First-principles data

| Compound | Symmetry | Case | Method | Remark | Result | observed |
|---|---|---|---|---|---|---|
| O₈SiY₄ | C2/m | pressure: 1.5 GPa | DFT (r2SCAN) | - | conduction-band effective mass 0.57 m₀ | - |
| MnVAsSb | P3m1 | at 2 GPa | DFT (PBEsol) | - | theoretical band-gap energy 0.0 eV | - |
| cubic lanthanum aluminium oxide | - | +1.5% strain applied along the [110] axis | CHGNet 0.3.0+D3(BJ) (machine-learned potential) | - | E(ε) − E(0) 1.997 meV per atom; uniaxial tensile stress (negative in compression) 3.980 GPa | - |
| AuScZn₂ | Fm3̄m | - | DFT (PBE) | - | density of states within about 0.2 eV of the Fermi energy 0.328 states/eV per atom; mean Fermi velocity ⟨vF⟩ 6.461 10⁵ m/s | - |
| tin(II) oxide | C2/m | - | DFT (PBE) | - | V/N 20 Å³ per atom | SnO (P4/nmm): volume 17.46 Å³/atom (diffraction) |
| manganous sulfide | Fm3̄m | - | PBE+D2 | not the ground state | theoretical band-gap energy 0.0 eV | - |
| TaVCSi | R3m | +1.5% biaxial strain in the (0001) plane | DFT (PBE) | - | strain perpendicular to the (0001) plane -1.690 % | - |
| Ba₃O₉SnTi₂ | Cmmm | - | DFT (r2SCAN) | doubtful | direction-averaged hole mass mh (harmonic mean) 1.276 m₀ | - |
| PtTe2 | - | sheet | hybrid DFT (HSE06) | - | valence band maximum below the vacuum level 5.1 eV | - |
| K2CuSb | Cmcm | - | DFT (PBE) | - | formation energy -0.3 eV atom⁻¹ | - |
| O₆Pb₂SnTi | P4/mmm | - | HSE03 | - | theoretical band-gap energy 2.8 eV | - |
| hcp Ag | P63/mmc | - | SevenNet-0 (machine-learned potential) | without LO-TO splitting | highest phonon wavenumber at q = 0 (without LO–TO splitting) 155 1/cm | - |
| CoFe₂MnNi₈ | Pmm2 | - | DFT (PBE) | - | V/N 11 Å³ per atom | - |
| Si₃Sn | Fm3̄m | - | PET-OMat-S (machine-learned potential) | - | formation energy 0.6 eV atom⁻¹ | - |
| Sc4AlN5 | R-3m | -1.5% uniaxial strain along [11-20] | PET-OMat-S (machine-learned potential) | - | V/N 11 Å³ per atom | - |
| VTaO4 | P-4m2 | - | DFT (PBEsol) | - | D_calc 8.334 g/cm³; mean nearest-neighbour (NN) spacing 1.991 angstrom; a-axis lattice constant 3.431 angstrom; unit-cell parameter c 5.007 angstrom; mean distance d_avg of the 4 nearest atoms from the V site 2.007 angstrom | - |
| ReTe₄Ti | P6̄m2 | pressure: 3 GPa | rVV10 | - | a-axis lattice constant 3.685 angstrom; unit-cell parameter c 13.18 angstrom; D_calc 7.979 g/cm³; mean nearest-neighbour (NN) spacing 2.754 angstrom; mean distance d_avg of the 6 nearest atoms from the Ti site 2.779 angstrom | - |
| Co₆MoW | P6̄m2 | (112̄0) plane strained biaxially by +1.6% | DFT (PBEsol) | - | magnetic moment per atom 0.2 μB/atom | - |
| Al₂O₅Sn | Pnma | - | DFT (PBE) | - | conduction-band effective mass 0.36 m₀ | - |
| MgO₄PtTi | Imma | -1% strain applied along the [001] axis | DFT (PBEsol) | - | E(ε) − E(0) 0.404 meV per atom; uniaxial tensile stress (negative in compression) -0.918 GPa | - |
| BrClK₂O₆ | R3m | - | DFT (PBEsol) | - | direction-averaged hole mass mh (harmonic mean) 1.976 m₀ | - |
| MgO₂Pb | Amm2 | (010) plane strained biaxially by -0.5% | DFT (PBEsol) | - | direction-averaged hole mass mh (harmonic mean) 0.700 m₀; E(ε) − E(0) 0.632 meV per atom; mean in-plane stress σ∥ (positive = tensile) -1.096 GPa | - |
| GaMgN₄ScSn | Pm | (100) plane strained biaxially by +1.2% | DFT (PBEsol) | - | a-axis lattice constant 5.293 angstrom; lattice parameter b 3.410 angstrom; unit-cell parameter c 5.974 angstrom; D_calc 4.832 g/cm³; mean nearest-neighbour (NN) spacing 2.020 angstrom; minimum first-shell distance around N 1.939 angstrom | - |
| CoFe | P6̄m2 | +2% strain applied along the [0001] axis | DFT (PBEsol) | doubtful | V/N 10 Å³ per atom | unstrained CoFe (Pm-3m): volume 11.66 Å³/atom (diffraction) |